{"formula": "CoZn₃ intermetallic", "sg": "P4₂/mnm", "xc": "SevenNet-l3i5 (machine-learned potential)", "lowest optical phonon frequency at Γ (imaginary shown as negative) [1/cm]": 31.75}
{"formula": "CaH2O2", "case": "sheet", "xc": "r²SCAN", "lowest optical phonon frequency at Γ (imaginary shown as negative) [1/cm]": 248.4}
{"formula": "barium tin titanium oxide (Ba₂SnTiO₆)", "sg": "P4/mmm", "case": "in the unit cell of Pb₂SnTiO₆", "xc": "GGA-PBEsol", "lowest optical phonon frequency at Γ (imaginary shown as negative) [1/cm]": -166.3, "relative permittivity εr (electronic contribution, averaged over directions)": 5.461}
{"formula": "2H-Si₀.₅Ge₀.₅", "case": "(0001) in-plane biaxial strain of +1%", "xc": "Tersoff (force field)", "lowest optical phonon frequency at Γ (imaginary shown as negative) [1/cm]": 123.6}
{"formula": "CdGeNBi", "sg": "P3m1", "xc": "GGA-PBEsol", "lowest optical phonon frequency at Γ (imaginary shown as negative) [1/cm]": 46.61}
{"formula": "tantalum chromium carbide (Ta₂CrC₃)", "sg": "Immm", "xc": "MACE-MPA-0 (machine-learned potential)", "lowest optical phonon frequency at Γ (imaginary shown as negative) [1/cm]": -73.32}
{"formula": "CdSnGe₂As₄", "sg": "Cm", "xc": "PET-OMat-S (machine-learned potential)", "lowest optical phonon frequency at Γ (imaginary shown as negative) [1/cm]": 27.45}
{"formula": "HgW₆SiSe₆", "sg": "P6̄", "xc": "GFN1-xTB (tight binding)", "lowest optical phonon frequency at Γ (imaginary shown as negative) [1/cm]": -237.1}
{"formula": "titanium molybdenum nitride (Ti₃Mo₅N₈)", "sg": "Pmm2", "xc": "PET-MAD-S 1.6 (machine-learned potential)", "lowest optical phonon frequency at Γ (imaginary shown as negative) [1/cm]": 128.6}
{"formula": "IrCu₂ intermetallic", "sg": "P3̄m1", "case": "(0001) in-plane biaxial strain of -1.5%", "xc": "GGA-PBE", "lowest optical phonon frequency at Γ (imaginary shown as negative) [1/cm]": 84.28}
{"formula": "PtAl₃ intermetallic", "sg": "P4/mmm", "xc": "GGA-PBE", "lowest optical phonon frequency at Γ (imaginary shown as negative) [1/cm]": 74.62}
{"formula": "ordered Sn₀.₂₅Si₀.₇₅", "sg": "P4̄m2", "xc": "r²SCAN", "lowest optical phonon frequency at Γ (imaginary shown as negative) [1/cm]": 108.5}
{"formula": "Li₂AuGa intermetallic", "sg": "F4̄3m", "xc": "GGA-PBE", "lowest optical phonon frequency at Γ (imaginary shown as negative) [1/cm]": 122.4}
{"formula": "ZrSi₅Ge₆", "sg": "P3m1", "xc": "PET-MAD-S 1.6 (machine-learned potential)", "lowest optical phonon frequency at Γ (imaginary shown as negative) [1/cm]": -31.16}
{"formula": "wurtzite ZnSe", "sg": "P63mc", "xc": "Stillinger-Weber (force field)", "lowest optical phonon frequency at Γ (imaginary shown as negative) [1/cm]": 77.05}
{"formula": "ordered Mg₀.₅Zn₀.₅Se", "sg": "P3m1", "case": "(0001) in-plane biaxial strain of -0.8%", "xc": "GGA-PBEsol", "lowest optical phonon frequency at Γ (imaginary shown as negative) [1/cm]": 49.18}
{"formula": "hexagonal diamond (C)", "xc": "GGA-PBE", "lowest optical phonon frequency at Γ (imaginary shown as negative) [1/cm]": 526.5}
{"formula": "gold indium oxide (AuInO₂)", "sg": "R3̄m", "xc": "LDA", "lowest optical phonon frequency at Γ (imaginary shown as negative) [1/cm]": 93.45}
{"formula": "strontium silver arsenide (SrAgAs)", "sg": "P6₃/mmc", "case": "+2.4% uniaxial deformation along [11̄00]", "xc": "r²SCAN", "lowest optical phonon frequency at Γ (imaginary shown as negative) [1/cm]": 56.44}
{"formula": "Mg3CTe", "sg": "Pm-3m", "case": "-1.2% biaxial strain in the (001) plane", "xc": "GGA-PBEsol", "lowest optical phonon frequency at Γ (imaginary shown as negative) [1/cm]": 116.2}
{"formula": "gallium sulfide (GaS)", "case": "atomically thin sheet, uniaxially strained in-plane by -0.8%, normal to a shortest lattice vector", "xc": "GGA-PBE", "lowest optical phonon frequency at Γ (imaginary shown as negative) [1/cm]": 67.93}
{"formula": "indium gallium aluminum antimonide (InGaAl₄Sb₆)", "sg": "P3m1", "xc": "PET-OMat-S (machine-learned potential)", "lowest optical phonon frequency at Γ (imaginary shown as negative) [1/cm]": 26.66}
{"formula": "Pb₃SSe₂", "sg": "P3̄m1", "xc": "GGA-PBEsol", "lowest optical phonon frequency at Γ (imaginary shown as negative) [1/cm]": 46.42}
{"formula": "Mn₃Cu₃Sn₂ intermetallic", "sg": "P4mm", "xc": "PET-OMat-S (machine-learned potential)", "lowest optical phonon frequency at Γ (imaginary shown as negative) [1/cm]": 94.43}
{"formula": "K₃ClI₂", "sg": "P3̄m1", "case": "(112̄0) in-plane biaxial strain of +2.4%", "xc": "GGA-PBEsol", "lowest optical phonon frequency at Γ (imaginary shown as negative) [1/cm]": 38.77, "relative permittivity εr (electronic contribution, averaged over directions)": 2.771, "orientationally averaged refractive index in the long-wavelength limit": 1.665}
{"formula": "ordered Ge₀.₁₂₅Si₀.₈₇₅", "sg": "Pmm2", "case": "2 GPa", "xc": "Tersoff (force field)", "lowest optical phonon frequency at Γ (imaginary shown as negative) [1/cm]": 136.4}
{"formula": "D022 Al₃Ti", "case": "3 GPa", "xc": "EAM (force field)", "remark": "doubtful: it relaxed to a cell whose proportions differ from the given one's by over 8%", "lowest optical phonon frequency at Γ (imaginary shown as negative) [1/cm]": 233.8}
{"formula": "ordered PbS₀.₇₅Se₀.₂₅", "sg": "Pm", "xc": "GGA-PBEsol", "lowest optical phonon frequency at Γ (imaginary shown as negative) [1/cm]": 33.39}
{"formula": "tausonite (TiSrO₃)", "case": "(001) in-plane biaxial strain of -0.5%", "xc": "GGA-PBE", "lowest optical phonon frequency at Γ (imaginary shown as negative) [1/cm]": -146.3, "relative permittivity εr (electronic contribution, averaged over directions)": 6.321, "experimental value": "unstrained TiSrO3 (cubic perovskite, Pm-3m): electronic permittivity 5.1 (single crystal, ellipsometry)"}
{"formula": "GaInNSb", "sg": "Pmm2", "xc": "GGA-PBEsol", "lowest optical phonon frequency at Γ (imaginary shown as negative) [1/cm]": 71.20}
{"formula": "ordered Ga₀.₅Al₀.₅P", "sg": "P4̄m2", "case": "+0.75% uniaxial deformation along [100]", "xc": "GGA-PBE", "lowest optical phonon frequency at Γ (imaginary shown as negative) [1/cm]": 123.2}
{"formula": "strontium hafnium oxide (SrHfO₃)", "sg": "R3m", "case": "5 GPa", "xc": "GGA-PBEsol", "lowest optical phonon frequency at Γ (imaginary shown as negative) [1/cm]": 11.99}